Pd<sub>8</sub>IrCo (space group Cmmm) was studied in r²SCAN, where its maximum local magnetic moment equals 2.36 μ_B, its saturation magnetization equals 0.39 T, its unsigned degree of spin polarisation at E<sub>F</sub> equals 32 % and its lowest energy among non-FM spin configurations, referenced to FM equals 12 meV per magnetic atom.

Within r2SCAN+U, V<sub>19</sub>TiO<sub>20</sub> (space group P-1) is found to have a maximum local magnetic moment of 2.20 μ_B, a saturation magnetization of 0.03 T and a lowest energy among non-FM spin configurations, referenced to FM of -313 meV per magnetic atom.

Within r²SCAN, Sn4Os3O14 (space group Pmn21) is found to have a maximum local magnetic moment of 0.64 μ_B, a saturation magnetization of 0.00 T, an unsigned degree of spin polarisation at E<sub>F</sub> of 0.00 % and a lowest energy among non-FM spin configurations, referenced to FM of -53 meV per magnetic atom.

Within r²SCAN, MnCaB<sub>2</sub>O<sub>6</sub> (space group C2/c) is found to have a maximum local magnetic moment of 2.38 μ_B, a saturation magnetization of 0.00 T and a lowest energy among non-FM spin configurations, referenced to FM of -9 meV per magnetic atom.

Within r2SCAN+U, Mo<sub>2</sub>TaCrO<sub>10</sub> (space group P2<sub>1</sub>/m) is found to have a maximum local magnetic moment of 2.36 μ_B, a saturation magnetization of 0.00 T and a lowest energy among non-FM spin configurations, referenced to FM of -1.8 meV per magnetic atom.

Within r2SCAN+U, OsNi<sub>13</sub>O<sub>14</sub> (space group R-3) is found to have a maximum local magnetic moment of 1.66 μ_B, a saturation magnetization of 0.09 T and a lowest energy among non-FM spin configurations, referenced to FM of -95 meV per magnetic atom.

Within r2SCAN+U, AlNi<sub>2</sub>Mg<sub>3</sub>Li<sub>2</sub>O<sub>8</sub> (space group P-1) is found to have a maximum local magnetic moment of 1.69 μ_B, a saturation magnetization of 0.25 T and a lowest energy among non-FM spin configurations, referenced to FM of 2 meV per magnetic atom.

IrLaRb<sub>3</sub>O<sub>6</sub> (space group R-3c) was studied in GGA-PBEsol, where its maximum local magnetic moment equals 1.00 μ_B, its saturation magnetization equals 0.00 T and its lowest energy among non-FM spin configurations, referenced to FM equals -37 meV per magnetic atom.

Ti<sub>3</sub>FeMg<sub>2</sub>N<sub>6</sub> (space group C2/m) was studied in r²SCAN, where its maximum local magnetic moment equals 3.55 μ_B, its saturation magnetization equals 0.00 T, its unsigned degree of spin polarisation at E<sub>F</sub> equals 0.00 % and its lowest energy among non-FM spin configurations, referenced to FM equals -34 meV per magnetic atom.

Within r²SCAN, PbIn<sub>2</sub>Ti<sub>3</sub>Hf<sub>4</sub>B<sub>6</sub>N<sub>2</sub> (space group P3m1) (remark: the magnetic order is undecided) is found to have a maximum local magnetic moment of 0.07 μ_B, a saturation magnetization of 0.01 T, an unsigned degree of spin polarisation at E<sub>F</sub> of 3 % and a lowest energy among non-FM spin configurations, referenced to FM of 0.0 meV per magnetic atom.

Within r2SCAN+U, Cu<sub>4</sub>O<sub>3</sub> (space group I4<sub>1</sub>/amd) is found to have a maximum local magnetic moment of 0.64 μ_B, a saturation magnetization of 0.00 T and a lowest energy among non-FM spin configurations, referenced to FM of -18 meV per magnetic atom. In experiments on it, the ordered moment is 0.46 μB (single crystal, for Cu, single-crystal neutron diffraction).

Within r2SCAN+U+rVV10, Cu<sub>2</sub>CaO<sub>3</sub> (space group Pmmn) is found to have a maximum local magnetic moment of 0.60 μ_B, a saturation magnetization of 0.00 T and a lowest energy among non-FM spin configurations, referenced to FM of -124.3 meV per magnetic atom. Experiment gives it an ordered moment of 0.2 μB (for Cu).

Within r²SCAN, MgGdLiN<sub>2</sub> (space group P2/m) (remark: the magnetic order is undecided) is found to have a maximum local magnetic moment of 6.91 μ_B, a saturation magnetization of 1.31 T and a lowest energy among non-FM spin configurations, referenced to FM of 0.0 meV per magnetic atom.

Mg12Ni23VO36 (space group Cm) was studied in r2SCAN+U, where its maximum local magnetic moment equals 2.22 μ_B, its saturation magnetization equals 0.02 T and its lowest energy among non-FM spin configurations, referenced to FM equals -70 meV per magnetic atom.

Al<sub>5</sub>Rh<sub>3</sub>NiO (space group P-4m2) was studied in r²SCAN, where its maximum local magnetic moment equals 0.08 μ_B, its saturation magnetization equals 0.00 T, its unsigned degree of spin polarisation at E<sub>F</sub> equals 13 % and its lowest energy among non-FM spin configurations, referenced to FM equals 6 meV per magnetic atom.

Within r²SCAN, PdSbO<sub>4</sub> (space group Cmmm) is found to have a maximum local magnetic moment of 0.49 μ_B, a saturation magnetization of 0.00 T, an unsigned degree of spin polarisation at E<sub>F</sub> of 0.00 % and a lowest energy among non-FM spin configurations, referenced to FM of -18 meV per magnetic atom.